When AlCu2InO4 in P-3m1 is calculated with DFT-PBEsol (remark: without LO-TO splitting), the ω_max(Γ) is 750 cm⁻¹.

When RuCo₂Si₆ in P3̄m1 is calculated with PET-OMat-S (machine-learned potential) (remark: without LO-TO splitting), the ω_max(Γ) is 356 cm⁻¹.

We ran DFT-r2SCAN on HfO2 in P42/nmc (at 2 GPa) (remark: without LO-TO splitting) and found that its ω_max(Γ) is 682 cm⁻¹. Measurements on HfO2 (P21/c) at ambient pressure find a highest zone-centre phonon of 773 cm⁻¹ (Raman scattering).

We ran EAM (force field) on PtFeNi₂ in R3m (remark: without LO-TO splitting) and found that its ω_max(Γ) is 291 cm⁻¹.

When ordered Sc₀.₅Ga₀.₅N in R3̄m (same cell size and shape as ScInN₂) is calculated with DFT-PBE (remark: without LO-TO splitting), the ω_max(Γ) is 544 cm⁻¹.

We ran DFT-PBE on ordered PtGe₀.₅Si₀.₅ in P4/mmm (same cell size and shape as Ru₂GeSi) (remark: without LO-TO splitting) and found that its ω_max(Γ) is 272 cm⁻¹.

We ran DFT-PBEsol on PbZnSeTe in R3m (remark: without LO-TO splitting) and found that its ω_max(Γ) is 143 cm⁻¹.

We ran PBE+D3(BJ) on TaWS₄ in P6̄m2 (remark: without LO-TO splitting) and found that its ω_max(Γ) is 417 cm⁻¹.

We ran bond-order (force field) on Cd2SeTe in P3m1 (-3% biaxial strain in the (0001) plane) (remark: without LO-TO splitting) and found that its ω_max(Γ) is 222 cm⁻¹.

When SnTiO₂ in R3̄m is calculated with SevenNet-l3i5 (machine-learned potential) (remark: without LO-TO splitting), the ω_max(Γ) is 544 cm⁻¹.

We ran vdW-DF2 on a sheet of GaSe (remark: without LO-TO splitting) and found that its ω_max(Γ) is 275 cm⁻¹.

When CsLaBi₂O₇ in P4/mmm is calculated with SevenNet-l3i5 (machine-learned potential) (remark: without LO-TO splitting), the ω_max(Γ) is 635 cm⁻¹.

When Al8NAs4Sb3 in P3m1 is calculated with PET-OMat-S (machine-learned potential) (remark: without LO-TO splitting), the ω_max(Γ) is 692 cm⁻¹.

When Cs2SnBr6 in Fm-3m is calculated with PET-OMat-S (machine-learned potential) (remark: without LO-TO splitting), the ω_max(Γ) is 196 cm⁻¹. In experiments on Cs2SnBr6 (Fm-3m), the highest zone-centre phonon is 222 cm⁻¹ (298 K, nu3 (t1u) mode).

When alpha-Mg (pressurized to 4 GPa) is calculated with MEAM (force field) (remark: without LO-TO splitting), the ω_max(Γ) is 291 cm⁻¹. Measurements on Mg (hcp, P63/mmc) at ambient pressure find a highest zone-centre phonon of 7.23 THz (290 K, Γ3+ mode, from force-constant fit to measured phonon data).

When an isolated sheet of GeBi₂Te₄ is calculated with DFT-PBEsol (remark: without LO-TO splitting), the ω_max(Γ) is 180 cm⁻¹.